Task: estimate the PBEsol result for MnAl [Pm-3m].
Answer: D_calc 5.504 g/cc, average nearest-neighbor distance ⟨d_NN⟩ 2.523 angstrom, unit-cell edge length a 2.913 angstrom and mean distance between the manganese site and the 8 closest atoms 2.523 angstrom
Experiment gives it a = 2.98 Å (CsCl type). Experiment gives MnAl (τ (L1_0), P4/mmm) a density of 5.2 g/cm³.

Task: estimate the PBEsol result for lonsdaleite-type elemental tin.
Answer: D_calc 5.658 g/cc, average nearest-neighbor distance ⟨d_NN⟩ 2.825 angstrom, unit-cell edge length a 4.612 angstrom, cell length c 7.565 angstrom and mean distance between the tin site and the 4 closest atoms 2.828 angstrom
When Sn (β (white), I41/amd) is measured, the density is 7.31 g/cm³ (293 K).

Q: What does rev-vdW-DF2 give for Br1 Fe1 I1 [R3m]?
A: The D_calc is 5.352 g/cc, the average nearest-neighbor distance ⟨d_NN⟩ is 2.684 angstrom, the unit-cell edge length a is 3.827 angstrom, the cell length c is 19.27 angstrom and the mean distance between the iron site and the 6 closest atoms is 2.706 angstrom.

Task: estimate the rVV10 result for CdI2-type vanadous chloride (remark: not the ground state).
Answer: D_calc 3.113 g/cc, average nearest-neighbor distance ⟨d_NN⟩ 2.505 angstrom, unit-cell edge length a 3.663 angstrom, cell length c 5.594 angstrom and mean distance between the vanadium site and the 6 closest atoms 2.505 angstrom
In experiments on it, the density is 3.09 g/cm³ (293 K) and a = 3.601, c = 5.835 Å (CdI2 type).

Task: estimate the r²SCAN result for Ga5 N6 Y1 [P-3m1].
Answer: D_calc 7.023 g/cc, average nearest-neighbor distance ⟨d_NN⟩ 2.159 angstrom, unit-cell edge length a 3.086 angstrom, cell length c 14.95 angstrom and mean distance between the gallium site and the 6 closest atoms 2.149 angstrom

Task: estimate the PBEsol result for Pb1 Sn1 [Pm-3m].
Answer: D_calc 9.725 g/cc, average nearest-neighbor distance ⟨d_NN⟩ 3.306 angstrom, unit-cell edge length a 3.818 angstrom and d_min(Pb–any atom) 3.306 angstrom

Q: What does PBE give for FeNi3GaAl3 [P4mm]?
A: The D_calc is 6.564 g/cc, the average nearest-neighbor distance ⟨d_NN⟩ is 2.494 angstrom, the unit-cell edge length a is 2.889 angstrom, the cell length c is 11.59 angstrom and the mean distance between the gallium site and the 14 closest atoms is 2.689 angstrom.

Q: What does r²SCAN give for In2B2AsSb3 [Imm2] (at 0.5 GPa)?
A: The D_calc is 6.178 g/cc, the average nearest-neighbor distance ⟨d_NN⟩ is 2.348 angstrom and the mean distance between the boron site and the 6 closest atoms is 2.689 angstrom.

Q: What does PBE give for Ca1 Si2 Zn2 [Imm2]?
A: The D_calc is 4.086 g/cc, the average nearest-neighbor distance ⟨d_NN⟩ is 2.606 angstrom, the unit-cell edge length a is 4.088 angstrom, the lattice constant b is 4.368 angstrom, the cell length c is 10.33 angstrom and the mean distance between the calcium site and the 16 closest atoms is 3.282 angstrom.

Q: What does PBEsol give for CuGaF4 [R-3m]?
A: The D_calc is 5.354 g/cc, the average nearest-neighbor distance ⟨d_NN⟩ is 2.042 angstrom, the unit-cell edge length a is 3.658 angstrom, the cell length c is 16.80 angstrom and the mean distance between the gallium site and the 8 closest atoms is 2.090 angstrom.

Q: What does PBE give for tetragonal WO3 [P4/ncc]?
A: The D_calc is 6.756 g/cc, the average nearest-neighbor distance ⟨d_NN⟩ is 1.829 angstrom, the unit-cell edge length a is 5.338 angstrom, the cell length c is 7.999 angstrom and the d_min(W–any atom) is 1.751 angstrom.
As measured, WO3 (P4/ncc) has a = 5.288, c = 7.863 Å (diffraction). As measured, WO3 (P21/c) has a density of 7.16 g/cm³ (crystalline, approximate).

Q: What does PBE give for wurtzite boron monophosphide [P6_3mc]?
A: The D_calc is 2.954 g/cc, the average nearest-neighbor distance ⟨d_NN⟩ is 1.963 angstrom, the unit-cell edge length a is 3.198 angstrom, the cell length c is 5.303 angstrom and the mean distance between the phosphorus site and the 4 closest atoms is 1.969 angstrom.
Experimentally, BP (cubic, F-43m) has a density of 2.97 g/cm³ (theoretical density).

Q: What does PBEsol give for Al1 Nb1 [C2/m]?
A: The D_calc is 5.989 g/cc, the average nearest-neighbor distance ⟨d_NN⟩ is 2.776 angstrom, the unit-cell edge length a is 10.69 angstrom, the lattice constant b is 2.794 angstrom, the cell length c is 5.024 angstrom and the lattice parameter β (conventional cell) is 117.6 deg.

Q: What does PBEsol give for B1 indium mononitride?
A: The D_calc is 8.560 g/cc, the average nearest-neighbor distance ⟨d_NN⟩ is 2.321 angstrom, the unit-cell edge length a is 4.641 angstrom and the d_min(In–any atom) is 2.321 angstrom.
Measurements on InN (P63mc) find a density of 6.81 g/cm³ (298 K).

Task: estimate the PBE result for Cd5 S3 Se2 [R3m].
Answer: D_calc 4.908 g/cc, average nearest-neighbor distance ⟨d_NN⟩ 2.594 angstrom, unit-cell edge length a 4.274 angstrom, cell length c 52.37 angstrom and mean distance between the cadmium site and the 4 closest atoms 2.619 angstrom

Task: estimate the LDA result for Al4 Ge1 [R-3m].
Answer: D_calc 2.440 g/cc, average nearest-neighbor distance ⟨d_NN⟩ 2.469 angstrom, unit-cell edge length a 8.482 angstrom, cell length c 17.75 angstrom and mean distance between the aluminum site and the 6 closest atoms 2.637 angstrom

Q: What does PBE give for Ga2 Ta3 [P4/mbm]?
A: The D_calc is 13.43 g/cc, the average nearest-neighbor distance ⟨d_NN⟩ is 2.586 angstrom, the unit-cell edge length a is 6.924 angstrom, the cell length c is 3.519 angstrom and the mean radius of the first coordination shell around the tantalum site is 2.713 angstrom.

Q: What does LDA give for Nb1 O3 Sr1 [P4/mbm]?
A: The D_calc is 6.024 g/cc, the average nearest-neighbor distance ⟨d_NN⟩ is 2.128 angstrom, the unit-cell edge length a is 5.605 angstrom, the cell length c is 4.011 angstrom and the mean distance between the niobium site and the 6 closest atoms is 2.003 angstrom.

Task: estimate the PBE+D3(BJ) result for B2 In1 Sb3 [P-6m2].
Answer: D_calc 6.124 g/cc, average nearest-neighbor distance ⟨d_NN⟩ 2.335 angstrom, unit-cell edge length a 3.717 angstrom, cell length c 22.74 angstrom and mean radius of the first coordination shell around the indium site 2.265 angstrom

Q: What does PBEsol give for Mg1 Sb2 [I4/mmm]?
A: The D_calc is 6.138 g/cc, the average nearest-neighbor distance ⟨d_NN⟩ is 3.128 angstrom, the unit-cell edge length a is 3.773 angstrom, the cell length c is 10.18 angstrom and the d_min(Mg–any atom) is 3.128 angstrom.

Q: What does PBEsol give for Li1 Na1 Se6 Ta2 [R32]?
A: The D_calc is 6.324 g/cc, the average nearest-neighbor distance ⟨d_NN⟩ is 2.555 angstrom, the unit-cell edge length a is 6.844 angstrom, the cell length c is 16.81 angstrom and the mean radius of the first coordination shell around the selenium site is 2.542 angstrom.

Q: What does PBEsol give for As2 Pb1 Si1 [R3m]?
A: The D_calc is 6.011 g/cc, the average nearest-neighbor distance ⟨d_NN⟩ is 2.531 angstrom, the unit-cell edge length a is 4.418 angstrom, the cell length c is 18.88 angstrom and the mean distance between the arsenic site and the 4 closest atoms is 2.657 angstrom.

Task: estimate the PBE result for YAlO3 [R-3c].
Answer: D_calc 5.254 g/cc, average nearest-neighbor distance ⟨d_NN⟩ 1.975 angstrom, unit-cell edge length a 5.305 angstrom, cell length c 12.75 angstrom and d_min(Al–any atom) 1.908 angstrom
Measurements on YAlO3 (orthorhombic perovskite, Pnma) find a density of 5.35 g/cm³.

Task: estimate the PBE result for Sc2GaN3 [Immm].
Answer: D_calc 5.084 g/cc, average nearest-neighbor distance ⟨d_NN⟩ 2.190 angstrom, unit-cell edge length a 3.139 angstrom, lattice constant b 4.509 angstrom, cell length c 9.309 angstrom and mean distance between the gallium site and the 6 closest atoms 2.204 angstrom